When La2RuAlO6(11-20) (R-3, #148) (5.5 Å thick layer) is calculated with PBEsol, the magnetic moment is 0.30 μB per atom. When FePtPdNi (R3m) is calculated with r²SCAN, the magnetic moment is 1.14 μB per atom. When a (100)-oriented film of BaMnFeP2 (about 8 Å thick, with cobalt in place of the outermost manganese) is calculated with vdW-DF2, the magnetic moment is 0.32 μB per atom. When the (100) surface of Yb3Co (Pnma) (3.6 Å film) is calculated with r²SCAN (remark: doubtful), the magnetic moment is 0.35 μB per atom. When UCoAs2 (P4/nmm, #129) is calculated with LDA+SOC (remark: doubtful), the magnetic moment is 0.04 μB per atom. In the lab, it shows a net moment of 0.45 μB/atom (roughly). When MnPdGa2(110) (P4/mmm, #123) (7.9 Å thick layer) is calculated with r²SCAN, the magnetic moment is 0.79 μB per atom. We ran r²SCAN+rVV10 on a free-standing 2D crystal of MnSeF (P3m1, #156) (2 layers thick) and found that its magnetic moment is 1.33 μB per atom. We ran optB88-vdW on Ru2Co (P-3m1, #164) and found that its magnetic moment is 0.24 μB per atom. We ran PBEsol on W2Fe3Si(10-10) (P63/mmc, #194) (8.1 Å thick layer) and found that its magnetic moment is 0.76 μB per atom. When the (11-20) surface of FeCo7 (P-6m2) (3.7 Å film) is calculated with LDA, the magnetic moment is 1.97 μB per atom. When hexagonal Mn3Ge is calculated with r²SCAN, the magnetic moment is 2.60 μB per atom. In experiments on Mn3Ge (D0_22, I4/mmm), the saturation moment per atom is 0.23 μB (298 K, composition Mn3.4Ge). When IrCo2Ni(11-20) (P-6m2, #187) (3.9 Å thick layer) is calculated with HSE03, the magnetic moment is 1.60 μB per atom. When Fe12GaGe3 (Imm2, #44) is calculated with r²SCAN, the magnetic moment is 1.81 μB per atom. When VCrPt2 (P4/mmm, #123) is calculated with PBEsol (remark: doubtful), the magnetic moment is 0.27 μB per atom. When Cs2MnI6 (Fm-3m) is calculated with PBEsol, the magnetic moment is 0.34 μB per atom. When the (001) surface of HoTiGe (P4/nmm) (7.6 Å film) is calculated with PBEsol, the magnetic moment is 1.06 μB per atom. We ran WC on a (001)-oriented film of Fe4Zn3 (approx. thickness: 10 Å, orientation: {100} (parent cubic basis), substitution: Hg for outermost Zn) and found that its magnetic moment is 1.26 μB per atom. When MnAsSe4 (P-1, #2) is calculated with HSE12s, the magnetic moment is 0.42 μB per atom. When EuHgPb(10-10) (P63mc, #186) (12.9 Å thick layer) is calculated with HSE06, the magnetic moment is 2.40 μB per atom. When Pt2NiZn(100) (I4/mmm, #139) (5.8 Å thick layer) is calculated with r²SCAN, the magnetic moment is 0.36 μB per atom. We ran r²SCAN on a (10-10)-oriented film of CrPdP (~11 Å thick) and found that its magnetic moment is 1.10 μB per atom. When Co2PtNi4 (Imm2, #44) is calculated with r²SCAN, the magnetic moment is 1.00 μB per atom. We ran PBEsol+SOC on In3TiSn2O6 (C2/m, #12) and found that its magnetic moment is 0.08 μB per atom. We ran PBEsol on TiNb2Mn3(110) (P4/mmm, #123) (6.4 Å thick layer) and found that its magnetic moment is 0.50 μB per atom. When the (110) surface of Hf4CoAg (P4/mmm) (8.9 Å film) is calculated with r²SCAN, the magnetic moment is 0.15 μB per atom. We ran r²SCAN on Pd3Ni2 (C2/c, #15) and found that its magnetic moment is 0.54 μB per atom. We ran r²SCAN+rVV10 on HfMnO4 (P2/c, #13) (remark: not the ground state) and found that its magnetic moment is 0.50 μB per atom. When MoGeO4(110) (I41md, #109) (4.5 Å thick layer) is calculated with HSE06, the magnetic moment is 0.00 μB per atom. When a (001) film of MoCo2 (about 8 Å thick ({0001} on the underlying hexagonal axes)) is calculated with HSE06, the magnetic moment is 0.96 μB per atom. We ran rVV10 on a free-standing 2D crystal of MnPt3O8 (R-3m, #166) (2 layers thick) (remark: not the ground state) and found that its magnetic moment is 0.25 μB per atom. When SrRuNiO6(11-20) (P312, #149) (5.0 Å thick layer) is calculated with r²SCAN, the magnetic moment is 0.44 μB per atom. When Mn2TiSe4 (P-1, #2) is calculated with MS-PBEl, the magnetic moment is 1.43 μB per atom.